B1 LaTe; DFT-PBEsol; elastic constant C44 7.75 GPa; Poisson's ratio (Hill average) 0.335
ZnCaO$_{2}$ (I4$_{1}$/amd); SevenNet-0 (machine-learned potential); elastic constant C44 40.02 GPa; Poisson's ratio (Hill average) 0.322; longitudinal speed of sound in a polycrystal 6.242 km/s; transverse speed of sound in a polycrystal 3.202 km/s; elastic Debye temperature 464.4 K
AlBAs$_{2}$ (P$\bar{4}$m2); PET-OMAD-S (machine-learned potential); elastic constant C44 63.11 GPa; Poisson's ratio (Hill average) 0.259; Vickers hardness (empirical estimate) 7.877 GPa; longitudinal speed of sound in a polycrystal 6.096 km/s; transverse speed of sound in a polycrystal 3.476 km/s; elastic Debye temperature 438.5 K
NiTiSi (F$\bar{4}$3m); DFT-PBEsol; elastic constant C44 109.2 GPa; Poisson's ratio (Hill average) 0.255; longitudinal speed of sound in a polycrystal 7.564 km/s; transverse speed of sound in a polycrystal 4.341 km/s; elastic Debye temperature 595.9 K
Pt (Fm$\bar{3}$m), under 2.5 GPa; DFT-PBEsol; elastic constant C44 85.00 GPa; Poisson's ratio (Hill average) 0.391; longitudinal speed of sound in a polycrystal 4.279 km/s; transverse speed of sound in a polycrystal 1.809 km/s; elastic Debye temperature 247.4 K; vs observed: Pt (Fm-3m) at ambient pressure: C44 = 76.5 GPa (single crystal, 300 K), longitudinal speed of sound = 3.96 km/s (polycrystal, 293 K), transverse speed of sound = 1.67 km/s (298 K), Debye temperature = 240 K (low-temperature value); Pt (fcc, Fm-3m) at ambient pressure: Poisson's ratio = 0.396 (298 K, annealed)
BAl2P2As (I-4m2); PET-OMat-S+D3(BJ) (machine-learned potential); elastic constant C44 58.41 GPa; Poisson's ratio (Hill average) 0.276; Vickers hardness (empirical estimate) 7.921 GPa; longitudinal speed of sound in a polycrystal 7.355 km/s; transverse speed of sound in a polycrystal 4.091 km/s; elastic Debye temperature 519.5 K
HfSiC$_{2}$ (P$\bar{4}$m2), biaxially strained by -1% in the (001) plane; DFT-PBEsol; elastic constant C44 7.26 GPa; energy relative to the unstrained cell 2.391 meV/atom; mean in-plane stress, positive in tension -2.793 GPa; Poisson's ratio (Hill average) 0.424
WSiC2 (R3m); MACE-MPA-0 (machine-learned potential); elastic constant C44 71.26 GPa; Poisson's ratio (Hill average) 0.287; longitudinal speed of sound in a polycrystal 5.853 km/s; transverse speed of sound in a polycrystal 3.199 km/s; elastic Debye temperature 470.6 K
rutile GeO2 (P42/mnm), at 8 GPa; PET-OMAD-S (machine-learned potential); elastic constant C44 157.0 GPa; Poisson's ratio (Hill average) 0.323; vs observed: GeO2 (P42/mnm) at ambient pressure: C44 = 161.5 GPa (single crystal, ultrasonics); GeO2 (tetragonal, P42/mnm) at ambient pressure: Poisson's ratio = 0.26 (isotropic average)
RuHf$_{2}$C (P6$_{3}$/mmc); MACE-MPA-0 (machine-learned potential); elastic constant C44 51.74 GPa; Poisson's ratio (Hill average) 0.305; longitudinal speed of sound in a polycrystal 4.522 km/s; transverse speed of sound in a polycrystal 2.395 km/s; elastic Debye temperature 321.9 K
NbHfC$_{2}$ (P$\bar{3}$m1); MACE-MPA-0 (machine-learned potential); elastic constant C44 95.84 GPa; Poisson's ratio (Hill average) 0.301; longitudinal speed of sound in a polycrystal 6.300 km/s; transverse speed of sound in a polycrystal 3.364 km/s; elastic Debye temperature 481.6 K
ordered Cd$_{0.5}$Hg$_{0.5}$Se (R3m); PET-OMAD-S (machine-learned potential); elastic constant C44 12.33 GPa; Poisson's ratio (Hill average) 0.372; longitudinal speed of sound in a polycrystal 3.184 km/s; transverse speed of sound in a polycrystal 1.438 km/s; elastic Debye temperature 158.1 K
LuBSe$_{3}$ (R$\bar{3}$c); PET-OMAD-S (machine-learned potential); elastic constant C44 23.76 GPa; Poisson's ratio (Hill average) 0.330; longitudinal speed of sound in a polycrystal 3.809 km/s; transverse speed of sound in a polycrystal 1.918 km/s; elastic Debye temperature 222.9 K
ZnCu$_{2}$GeTe$_{4}$ (I$\bar{4}$2m); PET-OMAD-S (machine-learned potential); elastic constant C44 30.75 GPa; Poisson's ratio (Hill average) 0.321; longitudinal speed of sound in a polycrystal 3.723 km/s; transverse speed of sound in a polycrystal 1.912 km/s; elastic Debye temperature 213.1 K
ZnO (F-43m); DFT-PBEsol; elastic constant C44 64.21 GPa; Poisson's ratio (Hill average) 0.375; longitudinal speed of sound in a polycrystal 5.889 km/s; transverse speed of sound in a polycrystal 2.633 km/s; elastic Debye temperature 388.0 K; vs observed: ZnO (P63mc): longitudinal speed of sound = 6.37 km/s (303 K), transverse speed of sound = 2.945 km/s (300 K), Debye temperature = 416 K; ZnO (wurtzite, P63mc): Poisson's ratio = 0.35 (Voigt average from measured single-crystal stiffnesses)
B$_{2}$NAs (P$\bar{4}$m2), biaxially strained by +1% in the (001) plane; DFT-PBEsol; elastic constant C44 187.7 GPa; energy relative to the unstrained cell 2.474 meV/atom; mean in-plane stress, positive in tension 4.253 GPa; Poisson's ratio (Hill average) 0.164; longitudinal speed of sound in a polycrystal 9.355 km/s; transverse speed of sound in a polycrystal 5.929 km/s
BiTlS$_{2}$ (R$\bar{3}$m), under 4 GPa; PET-OMAD-S (machine-learned potential); elastic constant C44 45.77 GPa; Poisson's ratio (Hill average) 0.319; longitudinal speed of sound in a polycrystal 3.443 km/s; transverse speed of sound in a polycrystal 1.775 km/s; elastic Debye temperature 204.9 K
half-Heusler MgPtSb (F-43m); DFT-PBEsol; elastic constant C44 40.60 GPa; Poisson's ratio (Hill average) 0.337; longitudinal speed of sound in a polycrystal 4.077 km/s; transverse speed of sound in a polycrystal 2.024 km/s; elastic Debye temperature 246.8 K
TiAl (P6$_{3}$/mmc); EAM (force field); elastic constant C44 17.74 GPa; Poisson's ratio (Hill average) 0.319; longitudinal speed of sound in a polycrystal 4.998 km/s; transverse speed of sound in a polycrystal 2.578 km/s; elastic Debye temperature 331.2 K; vs observed: TiAl (γ, P4/mmm): Poisson's ratio = 0.238
ScCo2Si2 (I4/mmm); PET-OMAD-S (machine-learned potential); elastic constant C44 98.54 GPa; Poisson's ratio (Hill average) 0.256; longitudinal speed of sound in a polycrystal 7.242 km/s; transverse speed of sound in a polycrystal 4.147 km/s; elastic Debye temperature 579.9 K
MoNbTa (P3m1); PET-OMat-S (machine-learned potential); elastic constant C44 62.70 GPa; Poisson's ratio (Hill average) 0.383; longitudinal speed of sound in a polycrystal 4.788 km/s; transverse speed of sound in a polycrystal 2.083 km/s; elastic Debye temperature 270.5 K
SnGaAg (R3m); DFT-PBEsol; elastic constant C44 12.28 GPa
WC-type ZrS (P$\bar{6}$m2); PET-OMAD-S (machine-learned potential); elastic constant C44 126.6 GPa; Poisson's ratio (Hill average) 0.225; longitudinal speed of sound in a polycrystal 6.713 km/s; transverse speed of sound in a polycrystal 3.999 km/s; elastic Debye temperature 509.9 K
tetragonal WCaO$_{4}$; PET-OMAD-S (machine-learned potential); elastic constant C44 28.54 GPa; Poisson's ratio (Hill average) 0.345; longitudinal speed of sound in a polycrystal 4.381 km/s; transverse speed of sound in a polycrystal 2.133 km/s; elastic Debye temperature 305.0 K; vs observed: C44 = 35.6 GPa (4.2 K, ultrasound velocities), Poisson's ratio = 0.293 (tetragonal, 295 K, Hill average of single-crystal elastic constants), longitudinal speed of sound = 4.553 km/s (tetragonal, 295 K, Hill average of single-crystal elastic constants), transverse speed of sound = 2.472 km/s (tetragonal, 293 K, Hill average of single-crystal elastic constants), Debye temperature = 355 K